DFT results

Calculations on GaBNP (space group P-6m2) (+1.2% biaxial strain in the (0001) plane) with PBE+D3(BJ) yield a lattice parameter a of 3.237 Å, a c of 6.713 Å, a ρ of 3.421 g/cc, a mean distance to the closest neighbouring atom of 1.869 Å, a distance from phosphorus to the closest atom in its first coordination shell of 1.869 Å and a longest P bond length in the first coordination shell of 1.869 Å.

Calculations on Fe3Co8Pd (space group P2/m) (-1% biaxial strain in the (010) plane) with DFT-PBEsol yield a lattice parameter a of 4.952 Å, a b-axis length of 3.559 Å, a c of 7.824 Å, a ρ of 9.462 g/cc, a mean distance to the closest neighbouring atom of 2.417 Å and a distance from palladium to the closest atom in its first coordination shell of 2.476 Å.

With DFT-PBEsol, we obtain for trigonal In4Cu3Ag2Ni3 (space group P3m1, no. 156) a lattice parameter a of 4.366 Å, a c of 10.96 Å, a ρ of 9.565 g/cc and a mean distance to the closest neighbouring atom of 2.579 Å.

Calculations on rhombohedral NbTaLi2O6 (space group R3, no. 146) (R3 ordering, 100% unlike pairs) with DFT-PBEsol yield a lattice parameter a of 5.138 Å, a c of 13.79 Å, a ρ of 6.062 g/cc and a mean distance to the closest neighbouring atom of 1.932 Å.

Calculations on orthorhombic TaCrS4 (space group Cmmm, no. 65) (uniaxially strained by +1.5% along [010]) with DFT-PBEsol yield a lattice parameter a of 8.005 Å, a b-axis length of 8.280 Å, a c of 3.369 Å, a ρ of 5.371 g/cc, a mean distance to the closest neighbouring atom of 2.351 Å and a distance from chromium to the closest atom in its first coordination shell of 2.290 Å.

Calculations on rhombohedral Ga2CS (space group R3m, no. 160) with DFT-PBEsol yield a lattice parameter a of 3.504 Å, a c of 18.35 Å, a ρ of 4.684 g/cc, a mean distance to the closest neighbouring atom of 2.086 Å, a distance from carbon to the closest atom in its first coordination shell of 1.971 Å and a longest C bond length in the first coordination shell of 2.053 Å.

Calculations on rock-salt tantalum carbide (space group Fm-3m, no. 225) with DFT-r2SCAN yield a lattice parameter a of 4.463 Å, a ρ of 14.41 g/cc and a mean distance to the closest neighbouring atom of 2.232 Å. When it is measured, a = 4.455 Å and the density is 14.3 g/cm³ (face-centred cubic).

Calculations on B1 rubidium chloride (3 GPa) with DFT-r2SCAN yield a lattice parameter a of 6.335 Å, a ρ of 3.159 g/cc, a mean distance to the closest neighbouring atom of 3.167 Å, a distance from chlorine to the closest atom in its first coordination shell of 3.167 Å, a longest Cl bond length in the first coordination shell of 3.167 Å and a relative volume change of -12.02 %. Experiment gives RbCl (NaCl structure, Fm-3m) at ambient pressure a = 6.57 Å. Experiment gives RbCl (cubic, Fm-3m) at ambient pressure a density of 2.8 g/cm³ (given as specific gravity).

With rev-vdW-DF2, we obtain for trigonal ordered W0.5Mo0.5Te2 (space group P-3m1, no. 164) (biaxially strained by +1% in the (0001) plane) a lattice parameter a of 3.570 Å, a c of 28.03 Å, a ρ of 8.482 g/cc, a mean distance to the closest neighbouring atom of 2.740 Å, a distance from tungsten to the closest atom in its first coordination shell of 2.743 Å and a longest W bond length in the first coordination shell of 2.743 Å.

Calculations on trigonal CdPbTe2 (space group P3m1, no. 156) with DFT-PBE yield a lattice parameter a of 4.699 Å, a c of 8.775 Å, a ρ of 5.689 g/cc and a mean distance to the closest neighbouring atom of 2.939 Å.

Calculations on orthorhombic Hg4SeTe2S (space group Aem2, no. 39) with DFT-PBEsol yield a lattice parameter a of 8.876 Å, a b-axis length of 8.851 Å, a c of 12.52 Å, a ρ of 7.895 g/cc, a mean distance to the closest neighbouring atom of 2.648 Å and a distance from tellurium to the closest atom in its first coordination shell of 2.806 Å.

With DFT-PBE, we obtain for orthorhombic TiNiSi (space group Pnma) a lattice parameter a of 6.159 Å, a b-axis length of 3.663 Å, a c of 7.030 Å, a ρ of 5.638 g/cc, a mean distance to the closest neighbouring atom of 2.401 Å and a distance from nickel to the closest atom in its first coordination shell of 2.308 Å. In experiments on it, a = 6.139 Å (powder, Guinier X-ray diffraction, on the paper's own axes).

Calculations on orthorhombic ZnMnCdS3 (space group Imm2, no. 44) (biaxially strained by -1.5% in the (001) plane) with DFT-PBEsol yield a lattice parameter a of 3.811 Å, a b-axis length of 3.828 Å, a c of 17.15 Å, a ρ of 4.365 g/cc, a mean distance to the closest neighbouring atom of 2.356 Å and a distance from zinc to the closest atom in its first coordination shell of 2.320 Å.

Calculations on DyMnO3 (space group P63cm) with PBE+U yield a lattice parameter a of 6.222 Å and a c of 11.54 Å. Experiment gives it a = 6.182, c = 11.453 Å (diffraction).

With r²SCAN+D3(BJ), we obtain for In5Ga3Se8 (space group P3m1) a lattice parameter a of 3.916 Å, a c of 33.23 Å, a ρ of 5.324 g/cc, a mean distance to the closest neighbouring atom of 2.578 Å, a distance from gallium to the closest atom in its first coordination shell of 2.511 Å and a longest Ga bond length in the first coordination shell of 2.614 Å.

With DFT-r2SCAN, we obtain for rhombohedral FeBiLaScO6 (space group R3, no. 146) (uniaxially strained by -1.5% along [0001]) (remark: not the ground state) a lattice parameter a of 5.699 Å, a c of 13.67 Å, a ρ of 7.060 g/cc, a mean distance to the closest neighbouring atom of 2.086 Å, a distance from scandium to the closest atom in its first coordination shell of 2.080 Å and a longest Sc bond length in the first coordination shell of 2.108 Å.

With DFT-PBEsol, we obtain for orthorhombic Ti2TaZrSi4 (space group Cmmm, no. 65) (uniaxially strained by -0.5% along [100]) a lattice parameter a of 7.309 Å, a b-axis length of 8.932 Å, a c of 3.766 Å, a ρ of 6.488 g/cc, a mean distance to the closest neighbouring atom of 2.615 Å and a distance from titanium to the closest atom in its first coordination shell of 2.627 Å.

With DFT-PBE, we obtain for Na2FeO4 (space group Cmcm) (-0.8% biaxial strain in the (001) plane) a lattice parameter a of 5.856 Å, a b-axis length of 9.273 Å, a c of 7.252 Å, a ρ of 2.797 g/cc, a mean distance to the closest neighbouring atom of 1.857 Å and a distance from iron to the closest atom in its first coordination shell of 1.643 Å. In the lab, Na2FeO4 (Cmcm) shows a = 5.675, b = 9.349, c = 7.16 Å (powder, diffraction cell quoted from ICSD 50478, on the paper's own axes).

Calculations on Sn2CdP2 (space group P4mm) (at 10 GPa) with DFT-PBEsol yield a lattice parameter a of 4.742 Å, a c of 5.171 Å, a ρ of 5.882 g/cc, a mean distance to the closest neighbouring atom of 2.516 Å and a mean Sn-site bond distance (CN = 4) of 2.641 Å.

With DFT-PBE, we obtain for Bi2TiAlO6 (space group P4/mmm) a lattice parameter a of 3.895 Å, a c of 7.772 Å, a ρ of 8.293 g/cc, a mean distance to the closest neighbouring atom of 2.075 Å, a distance from bismuth to the closest atom in its first coordination shell of 2.667 Å and a longest Bi bond length in the first coordination shell of 2.837 Å.

Calculations on monoclinic Cu3TiO4 (space group P2/m, no. 10) (1.5 GPa) with DFT-r2SCAN yield a lattice parameter a of 5.410 Å, a b-axis length of 2.950 Å, a c of 6.001 Å, a ρ of 5.530 g/cc, a mean distance to the closest neighbouring atom of 1.865 Å and a distance from oxygen to the closest atom in its first coordination shell of 1.791 Å.

With DFT (LDA), we obtain for CaPd2Si2 (space group I4/mmm) (at 6 GPa) a lattice parameter a of 4.053 Å, a c of 9.719 Å, a ρ of 6.430 g/cc, a mean distance to the closest neighbouring atom of 2.498 Å and a mean Pd-site bond distance (CN = 4) of 2.396 Å. Experiment gives CaPd2Si2 (I4/mmm) at ambient pressure a = 4.22, c = 9.77 Å.

With DFT-PBEsol, we obtain for orthorhombic Cr3B4 (space group Immm, no. 71) a lattice parameter a of 2.887 Å, a b-axis length of 2.923 Å, a c of 12.94 Å, a ρ of 6.059 g/cc, a mean distance to the closest neighbouring atom of 1.914 Å and a distance from boron to the closest atom in its first coordination shell of 1.720 Å. Experiment gives it a = 2.952, b = 2.986, c = 13.02 Å (diffraction, on the paper's own axes) and a density of 5.76 g/cm³ (theoretical density).

With DFT-PBEsol, we obtain for trigonal NiCoRuSi6 (space group P3m1, no. 156) a lattice parameter a of 3.804 Å, a c of 9.599 Å, a ρ of 5.345 g/cc, a mean distance to the closest neighbouring atom of 2.312 Å, a distance from silicon to the closest atom in its first coordination shell of 2.258 Å and a longest Si bond length in the first coordination shell of 2.948 Å.